Calculated properties

We ran AK13 on KGaGeSe2S2 (C2) (remark: doubtful) and found that its average electron effective mass is 2.85 m_e.

We ran DFT-PBEsol on Pd5V (Cmmm, #65) and found that its volume is 14.2 Å3/atom.

When NbHf3N3 (R3m, #160) is calculated with optB86b-vdW, the DOS within ~0.2 eV of EF is 0.452 states/eV per atom.

We ran DFT-r2SCAN on GaSrB2O6 (R-3, #148) and found that its volume is 11.3 Å3/atom.

When Ta5W (P-3m1) (at 8 GPa) is calculated with DFT-r2SCAN, the volume is 17.0 Å3/atom.

When Ti2PtS3Se3 (P3m1, #156) is calculated with rVV10, the bulk elastic modulus is 41 GPa.

We ran DFT-r2SCAN on HgCdZn2S3Se (Pm, #6) and found that its average electron effective mass is 0.12 m_e.

We ran DFT-r2SCAN on Pt3NiTa6 (Amm2, #38) ((100) plane strained biaxially by -0.75%) (remark: without LO-TO splitting) and found that its highest-frequency Γ mode without LO–TO splitting is 185 cm⁻¹.

When WScSr2S3O3 (Cm, #8) is calculated with r2SCAN+D3(BJ)-ATM, the E_f is -2.42 eV atom⁻¹.

We ran DD-r2SCANH+SOC on Al4SiGe3O14 (R-3m, #166) and found that its calculated smallest direct gap is 5.982 eV.

As measured, Bi2O3 (β, tetragonal, P-421c) has a band gap of 2.58 eV. When Bi2O3 (R-3c, #167) is calculated with DFT-PBEsol, the calculated smallest direct gap is 2.524 eV.

When AlCoIrTi (F-43m, #216) is calculated with DFT-HSE06 (remark: without LO-TO splitting), the highest-frequency Γ mode without LO–TO splitting is 324 cm⁻¹.

Measurements on NbYO4 (C2/c) find a volume of 12.36 Å³/atom (diffraction). When NbYO4 (C2/m, #12) is calculated with MACE-MPA-0 (machine-learned potential), the volume is 15.9 Å3/atom.

We ran PBEsol+DMFT on GaInNb (Cmcm, #63) and found that its largest screened d-shell local moment in the paramagnetic phase is 0.110 Bohr magnetons, its max. instantaneous d moment is 1.739 Bohr magnetons and its quasiparticle mass renormalization is 1.103.

We ran DFT-r2SCAN on IrIn2 (C2/m) and found that its shortest In nearest-neighbour distance is 2.739 Å and its longest center-to-vertex distance in the In coordination polyhedron is 3.232 Å.

When BaLu2O4 (Fd-3m) is calculated with DFT-r2SCAN, the E_f is -3.54 eV atom⁻¹.

We ran DFT-r2SCAN on RuTa2 (P-3m1, #164) and found that its e-ph resistivity at 300 K (I ∥ ab) is 12.81 μΩ-cm, its c-axis electron-phonon resistivity at 300 K is 11.03 μΩ-cm, its electron-phonon coupling parameter is 0.264 and its mean free path of electrons at 300 K is 15.17 nm.

When Pb5S3Se2 (R-3m) is calculated with PET-MAD-S 1.6 (machine-learned potential), the volume is 27.9 Å3/atom.

In the lab, unstrained VTl3Se4 (I-43m) shows a highest zone-centre phonon of 365.9 cm⁻¹ (300 K, Raman). When VTl3Se4 (I-43m, #217) ((111) plane strained biaxially by +1.5%) is calculated with DFT-r2SCAN (remark: without LO-TO splitting), the highest-frequency Γ mode without LO–TO splitting is 374 cm⁻¹.

When AuPtCaSr (F-43m, #216) is calculated with SG4, the volume is 23.4 Å3/atom.

Experiment gives YMg2 (P63/mmc) a volume of 25.65 Å³/atom (diffraction). When YMg2 (I4/mmm, #139) is calculated with revTPSS, the volume is 25.6 Å3/atom.

We ran DFT-r2SCAN on Hg2Zn3S2Se3 (R3m) (on the lattice of Cd2Zn3S2Se3) and found that its calculated band gap Eg is 0.37 eV.

When ordered Cs0.75Rb0.25Au (Pm-3m, #221) is calculated with mBJ, the average electron effective mass is 0.44 m_e.

We ran DFT-r2SCAN on NbBaP2O8 (C2/m, #12) (uniaxial strain ε = +0.75% along [100]) and found that its strain energy Es is 0.126 meV atom⁻¹ and its applied uniaxial stress (σ > 0 for tension) is 0.416 GPa.